| compound | space group | case | experiment | method | volume [Å³/atom] |
|---|---|---|---|---|---|
| BaAu5Si2 | Pnma, No. 62 | - | - | r2SCAN meta-GGA | 20.9 |
| NiRh2Te2 | Ibam, No. 72 | - | - | r2SCAN meta-GGA | 17.4 |
| alpha-tin(II) sulfide | - | - | volume 24.54 Å³/atom (diffraction) | optB86b-vdW | 24.4 |
| AcHg2In | Fm-3m, No. 225 | - | - | r2SCAN+rVV10 | 27.1 |
| FeB-type HfSi | Pnma | - | volume 16.97 Å³/atom (diffraction) | r2SCAN meta-GGA | 16.9 |
| BaCdBi2 | I4/mmm, No. 139 | - | - | r2SCAN meta-GGA | 34.4 |
| SrNdPt4 | F-43m, No. 216 | - | - | r2SCAN meta-GGA | 19.6 |
| CaTi2O5 | Pbam, No. 55 | - | - | r2SCAN+rVV10 | 11.7 |
| TlPb2Se3 | Immm | - | - | r2SCAN+rVV10 | 28.3 |
| ScAs5O14 | P21/c, No. 14 | spin-unpolarized | - | r2SCAN meta-GGA | 13.6 |
| AlSnO3 | P-31m, No. 162 | - | - | r2SCAN meta-GGA | 13.8 |
| Sb2TeSe2 | R-3m, No. 166 | - | Sb2TeSe2 (R3m): volume 28.79 Å³/atom (diffraction) | r2SCAN+rVV10 | 28.9 |